Task: estimate the r2SCAN meta-GGA result for Si6C5Ge in P3m1 (remark: doubtful: it includes the strain energy of another functional's geometry).
Answer: formation energy from the elements -0.09 eV/atom

Q: What does MACE-MPA-0 (machine-learned potential) give for TiGa3O6 in R3?
A: The formation energy from the elements is -2.22 eV/atom.

Q: What does optB88-vdW give for TaPtSe4 in P2/m?
A: The formation energy from the elements is -0.50 eV/atom.

Q: What does PET-OMat-S (machine-learned potential) give for BaVS3 in P63/mmc?
A: The formation energy from the elements is -1.38 eV/atom.

Task: estimate the GGA-PBEsol result for Zr6CN5 in P-3m1 (remark: doubtful: it includes the strain energy of another functional's geometry).
Answer: formation energy from the elements -1.80 eV/atom

In the lab, CdS (wurtzite, P63mc) shows a formation enthalpy of -144.3 kJ/mol (298 K).
Task: estimate the GGA-PBEsol result for CdS in P63mc.
Answer: formation energy from the elements -0.63 eV/atom

Q: What does PET-OMAD-S (machine-learned potential) give for GaCI in P-3m1 (remark: doubtful: it includes the strain energy of another functional's geometry)?
A: The formation energy from the elements is 0.31 eV/atom.

Q: What does GGA-PBE give for Si5C4Ge in I-4?
A: The formation energy from the elements is 0.03 eV/atom.

When CuInSe2 (I-42d) is measured, the formation enthalpy is -0.52 eV/atom.
Task: estimate the r2SCAN meta-GGA result for CuInSe2 in P3m1.
Answer: formation energy from the elements -0.49 eV/atom

Task: estimate the PET-OMat-S (machine-learned potential) result for BVC2 in P63mc.
Answer: formation energy from the elements 0.44 eV/atom

Q: What does PET-OMat-S (machine-learned potential) give for GaSBr in Pmmn (remark: doubtful: it includes the strain energy of another functional's geometry)?
A: The formation energy from the elements is -0.68 eV/atom.

Q: What does r2SCAN meta-GGA give for a two-dimensional (2D) nanosheet of InS?
A: The formation energy from the elements is -0.72 eV/atom.

Task: estimate the GGA-PBEsol result for LaScTaNbO8 in P2.
Answer: formation energy from the elements -3.22 eV/atom

Task: estimate the GGA-PBE result for RuNiGeSi in Pm.
Answer: formation energy from the elements -0.38 eV/atom

Task: estimate the LAK result for TiSiC2 in P63mc.
Answer: formation energy from the elements -0.17 eV/atom

Task: estimate the MACE-MPA-0 (machine-learned potential) result for PbSiGe2 in P-4m2.
Answer: formation energy from the elements 0.21 eV/atom

Task: estimate the GGA-PBE result for NaAsF4 in Cmmm (remark: doubtful: it includes the strain energy of another functional's geometry).
Answer: formation energy from the elements -2.24 eV/atom

Q: What does BLYP give for NaLaTi2O6 in I-42m?
A: The formation energy from the elements is -3.21 eV/atom.

Task: estimate the GGA-PBE result for Ti2SnO6 in C222.
Answer: formation energy from the elements -2.42 eV/atom

Task: estimate the WC result for Ta3VO10 in Amm2 (remark: doubtful: it includes the strain energy of another functional's geometry).
Answer: formation energy from the elements -2.61 eV/atom

Q: What does PBE+D3(BJ) give for Pt2SSe2Te in P3m1?
A: The formation energy from the elements is 0.02 eV/atom.

Task: estimate the PET-OMAD-S (machine-learned potential) result for GaB2P3 in I-4m2.
Answer: formation energy from the elements -0.26 eV/atom

Task: estimate the revPBE result for TaVN2 in Imm2 (remark: doubtful: it includes the strain energy of another functional's geometry).
Answer: formation energy from the elements -0.98 eV/atom

Task: estimate the r2SCAN meta-GGA result for Pb3Ti2SnO9 in Cm.
Answer: formation energy from the elements -2.25 eV/atom

Q: What does MACE-MPA-0 (machine-learned potential) give for Pb4SSeTe2 in P2/m?
A: The formation energy from the elements is -0.48 eV/atom.

Experiment gives SrPbO3 (Pnma) a formation enthalpy of -949.4 kJ/mol (powder, 298.15 K, isoperibol solution calorimetry in 6M HCl).
Q: What does GGA-PBE give for SrPbO3 in Cmcm?
A: The formation energy from the elements is -1.72 eV/atom.

Task: estimate the GGA-PBE result for GdYAs2 in R-3m.
Answer: formation energy from the elements -1.55 eV/atom

Q: What does DFT-LDA give for Na6Cl5Br in Cmmm (remark: doubtful: it includes the strain energy of another functional's geometry)?
A: The formation energy from the elements is -1.92 eV/atom.

Q: What does r2SCAN+rVV10 give for TaNbAl6 in C2/m (83% unlike-species pairs, C2/m ordering) (remark: doubtful: it includes the strain energy of another functional's geometry)?
A: The formation energy from the elements is -0.43 eV/atom.

Q: What does DFT-LDA give for Sc3SbTe6 in R3m?
A: The formation energy from the elements is -0.94 eV/atom.

Q: What does GGA-PBEsol give for Ta2NbWO8 in P-1?
A: The formation energy from the elements is -2.49 eV/atom.

Task: estimate the GGA-PBE result for TaZr2MoB8 in Pmmm (remark: doubtful: it includes the strain energy of another functional's geometry).
Answer: formation energy from the elements -0.75 eV/atom